First-principles data

Zn2Ga2Sn2Bi5Sb (C2) by r²SCAN -> theoretical bandgap 0.00 eV
Si (Cmmm) by HSE06 -> theoretical bandgap 0.00 eV [lab value: Si (phase not stated): band gap 1.12 eV (298 K, indirect, bulk)]
InGa<sub>3</sub>PAs<sub>3</sub> (P3m1) by r²SCAN -> theoretical bandgap 0.46 eV
TaW<sub>2</sub>Nb<sub>2</sub> (I4/mmm) by HSE06 -> theoretical bandgap 0.00 eV
SnS (Cmc21), at 2 GPa by rev-vdW-DF2 -> theoretical bandgap 0.39 eV [lab value: SnS (orthorhombic (GeS-type, Pnma)) at ambient pressure: band gap 1.16 eV (single crystal, 20 K, x-polarised optical absorption)]
Ta<sub>2</sub>GaB (Cm) by HSE06 -> theoretical bandgap 0.00 eV
AlSe (R3m) by HSE06+D3(BJ) -> theoretical bandgap 1.89 eV
Mg3BeN2O (P4/mmm) by GGA-PBEsol -> theoretical bandgap 1.22 eV